DFT results

NaTiSe2 in R-3m, #166
functional: DFT-PBEsol
density of states within about 0.2 eV of the Fermi level: 0.571 states/eV per atom
mean Fermi velocity: 2.868 10⁵ m/s
spin polarisation near the Fermi level: 22.11 %
largest spin moment on one atom: 0.390 μB
Drude plasma energy (mean over directions): 2.697 eV
Drude plasma energy (in the basal plane): 3.234 eV

TaNbSi in P3m1, #156
functional: WC
density of states within about 0.2 eV of the Fermi level: 0.485 states/eV per atom
mean Fermi velocity: 5.402 10⁵ m/s

IrO2 in P42/mnm, at 6 GPa
functional: DFT-r2SCAN
density of states within about 0.2 eV of the Fermi level: 0.463 states/eV per atom
Drude plasma energy (mean over directions): 3.978 eV
Drude plasma energy (in the basal plane): 4.306 eV
Drude plasma energy (along c): 3.226 eV
resistivity times mean free path, ρλ (mean over directions): 11.89 10⁻¹⁶ Ω m²
resistivity times mean free path, ρλ (in the basal plane): 10.58 10⁻¹⁶ Ω m²

LuCu2Si2 in I4/mmm, #139
functional: DFT-r2SCAN
density of states within about 0.2 eV of the Fermi level: 0.188 states/eV per atom
Drude plasma energy (mean over directions): 4.840 eV
Drude plasma energy (in the basal plane): 5.015 eV
Drude plasma energy (along c): 4.470 eV
resistivity times mean free path, ρλ (mean over directions): 18.45 10⁻¹⁶ Ω m²
resistivity times mean free path, ρλ (in the basal plane): 18.29 10⁻¹⁶ Ω m²

Heusler HfAu2In
functional: MS2
density of states within about 0.2 eV of the Fermi level: 0.306 states/eV per atom

L12 Ni3Ge in Pm-3m
functional: LDA+SOC
remark: doubtful: the average over energy may be far from the value at the Fermi level itself, and can even change the other way
density of states within about 0.2 eV of the Fermi level: 0.593 states/eV per atom

ordered W0.875Mo0.125 in Pm-3, #200
functional: DFT-PBEsol
remark: doubtful
density of states within about 0.2 eV of the Fermi level: 0.326 states/eV per atom

Ge2SiC in P-4m2, #115, +1.5% biaxial strain in the (001) plane
functional: DFT-PBEsol
density of states within about 0.2 eV of the Fermi level: 0.065 states/eV per atom
shear modulus (Hill average): 73.35 GPa
Young's modulus (Hill average): 177.4 GPa
elastic constant C11: 187.7 GPa
elastic constant C12: 45.64 GPa
elastic constant C13: 66.05 GPa

Ta2Si in P-3m1, #164
functional: DFT-PBEsol
density of states within about 0.2 eV of the Fermi level: 0.418 states/eV per atom
mean Fermi velocity: 4.746 10⁵ m/s
Drude plasma energy (mean over directions): 4.576 eV
Drude plasma energy (in the basal plane): 4.836 eV
Drude plasma energy (along c): 4.007 eV
resistivity times mean free path, ρλ (mean over directions): 14.69 10⁻¹⁶ Ω m²

fcc Pd, +0.75% biaxial strain in the (001) plane
functional: DFT-r2SCAN
density of states within about 0.2 eV of the Fermi level: 2.058 states/eV per atom
mean Fermi velocity: 2.917 10⁵ m/s
Drude plasma energy (mean over directions): 7.270 eV
Drude plasma energy (in the basal plane): 7.273 eV
Drude plasma energy (along c): 7.264 eV
resistivity times mean free path, ρλ (mean over directions): 4.457 10⁻¹⁶ Ω m²
measured: unstrained Pd (Fm-3m): plasma energy 5.67 eV (from infrared Drude fit, optical), plasma energy 5.46 eV (Drude fit by eye to infrared optical constants)

NbMoCSi in P3m1, #156
functional: AM05
density of states within about 0.2 eV of the Fermi level: 0.685 states/eV per atom
mean Fermi velocity: 2.780 10⁵ m/s
Drude plasma energy (mean over directions): 3.668 eV
Drude plasma energy (in the basal plane): 3.594 eV
Drude plasma energy (along c): 3.811 eV
resistivity times mean free path, ρλ (mean over directions): 11.93 10⁻¹⁶ Ω m²

ZrTaNb2N4 in P-6m2, #187
functional: DFT-PBEsol
density of states within about 0.2 eV of the Fermi level: 0.217 states/eV per atom
shear modulus (Hill average): 199.8 GPa
Young's modulus (Hill average): 497.4 GPa
elastic constant C11: 600.5 GPa
elastic constant C12: 200.9 GPa
elastic constant C13: 167.4 GPa

Ti in Fm-3m, +1.6% biaxial strain in the (111) plane
functional: DFT-PBEsol
density of states within about 0.2 eV of the Fermi level: 1.685 states/eV per atom
mean Fermi velocity: 3.463 10⁵ m/s
Drude plasma energy (mean over directions): 5.880 eV
Drude plasma energy (in the basal plane): 5.925 eV
Drude plasma energy (along c): 5.789 eV
resistivity times mean free path, ρλ (mean over directions): 5.436 10⁻¹⁶ Ω m²
measured: unstrained Ti (P63/mmc): plasma energy 2.52 eV (Drude fit by eye to infrared optical constants)

B2 RuAl in Pm-3m, #221, -2.25% biaxial strain in the (111) plane, other dimensions held
functional: DFT-r2SCAN
density of states within about 0.2 eV of the Fermi level: 0.709 states/eV per atom
mean Fermi velocity: 6.096 10⁵ m/s
Drude plasma energy (mean over directions): 8.367 eV
Drude plasma energy (in the basal plane): 8.431 eV
Drude plasma energy (along c): 8.236 eV
resistivity times mean free path, ρλ (mean over directions): 5.377 10⁻¹⁶ Ω m²

beta-brass (CuZn) in Pm-3m, #221, at 8 GPa
functional: DFT-PBEsol
density of states within about 0.2 eV of the Fermi level: 0.237 states/eV per atom
mean Fermi velocity: 13.61 10⁵ m/s
Drude plasma energy (mean over directions): 9.917 eV
resistivity times mean free path, ρλ (mean over directions): 6.853 10⁻¹⁶ Ω m²

Ni3CdP in Pm-3m
functional: DFT-PBE
density of states within about 0.2 eV of the Fermi level: 0.444 states/eV per atom

WNbMo2 in P2/m, #10, on the lattice of TaNbMo2
functional: DFT (LDA)
density of states within about 0.2 eV of the Fermi level: 0.471 states/eV per atom
mean Fermi velocity: 7.257 10⁵ m/s

HfWAlC in P-6m2, #187
functional: DFT-PBE
density of states within about 0.2 eV of the Fermi level: 0.543 states/eV per atom

Li3Au in Fm-3m, #225, +3% uniaxial strain along [001], other dimensions held
functional: DFT-r2SCAN
density of states within about 0.2 eV of the Fermi level: 0.304 states/eV per atom
mean Fermi velocity: 7.850 10⁵ m/s
Drude plasma energy (mean over directions): 6.000 eV
Drude plasma energy (in the basal plane): 5.989 eV
Drude plasma energy (along c): 6.021 eV
energy relative to the unstrained cell: 1.670 meV/atom

HfTiN in Pmn21
functional: BLYP
density of states within about 0.2 eV of the Fermi level: 0.507 states/eV per atom

AgAl in P213, on the lattice of PdAl
functional: optB86b-vdW
density of states within about 0.2 eV of the Fermi level: 0.241 states/eV per atom

AgCuAl2 in P3m1, #156
functional: DFT-PBEsol
remark: doubtful
density of states within about 0.2 eV of the Fermi level: 0.271 states/eV per atom

hcp Cd in P63/mmc, -0.75% biaxial strain in the (10-10) plane
functional: RPBE+D3
remark: doubtful
density of states within about 0.2 eV of the Fermi level: 0.295 states/eV per atom
energy relative to the unstrained cell: 1.079 meV/atom

LuAl2 in Fd-3m, #227, on the lattice of LaAl2
functional: DFT (LDA)
density of states within about 0.2 eV of the Fermi level: 0.622 states/eV per atom

hexagonal close-packed Y
functional: DFT-PBEsol
density of states within about 0.2 eV of the Fermi level: 1.944 states/eV per atom
shear modulus (Hill average): 26.77 GPa
Young's modulus (Hill average): 66.37 GPa
elastic constant C11: 77.26 GPa
elastic constant C12: 23.96 GPa
elastic constant C13: 24.16 GPa
measured: shear modulus 26.73 GPa, Young's modulus 66.3 GPa (α), C11 77.9 GPa (295 K, measured values compiled by Hearmon), C12 29 GPa, C13 21 GPa (hcp, single crystal, 300 K)

Pt in Fm-3m
functional: DFT-r2SCAN
density of states within about 0.2 eV of the Fermi level: 1.741 states/eV per atom
mean Fermi velocity: 4.296 10⁵ m/s
Drude plasma energy (mean over directions): 8.851 eV
resistivity times mean free path, ρλ (mean over directions): 3.612 10⁻¹⁶ Ω m²
measured: plasma energy 5.15 eV (fcc, optical)

L12 ScPt3 in Pm-3m
functional: DFT (LDA)
density of states within about 0.2 eV of the Fermi level: 0.645 states/eV per atom
mean Fermi velocity: 4.083 10⁵ m/s

B2 TiRu in Pm-3m, +3% biaxial strain in the (110) plane, other dimensions held
functional: DFT (LDA)
density of states within about 0.2 eV of the Fermi level: 0.270 states/eV per atom
mean Fermi velocity: 6.798 10⁵ m/s
Drude plasma energy (mean over directions): 4.630 eV
resistivity times mean free path, ρλ (mean over directions): 15.73 10⁻¹⁶ Ω m²

CsCl-type ScCu, on the lattice of ScPt
functional: DFT-PBEsol
density of states within about 0.2 eV of the Fermi level: 0.689 states/eV per atom
Drude plasma energy (mean over directions): 5.094 eV
resistivity times mean free path, ρλ (mean over directions): 9.908 10⁻¹⁶ Ω m²

Ba2N in R-3m, -2.4% biaxial strain in the (0001) plane
functional: DFT-r2SCAN
density of states within about 0.2 eV of the Fermi level: 0.562 states/eV per atom
mean Fermi velocity: 3.017 10⁵ m/s
Drude plasma energy (mean over directions): 2.200 eV
Drude plasma energy (in the basal plane): 2.639 eV
Drude plasma energy (along c): 0.774 eV
resistivity times mean free path, ρλ (mean over directions): 33.37 10⁻¹⁶ Ω m²

alpha-Sn, +2.4% biaxial strain in the (111) plane
functional: DFT-PBEsol
density of states within about 0.2 eV of the Fermi level: 0.096 states/eV per atom
energy relative to the unstrained cell: 9.487 meV/atom
mean in-plane stress, positive in tension: 1.840 GPa

Ag2Au in R-3m
functional: DFT-r2SCAN
density of states within about 0.2 eV of the Fermi level: 0.259 states/eV per atom
mean Fermi velocity: 13.51 10⁵ m/s
Drude plasma energy (mean over directions): 8.729 eV
Drude plasma energy (in the basal plane): 9.115 eV
Drude plasma energy (along c): 7.899 eV
resistivity times mean free path, ρλ (mean over directions): 8.985 10⁻¹⁶ Ω m²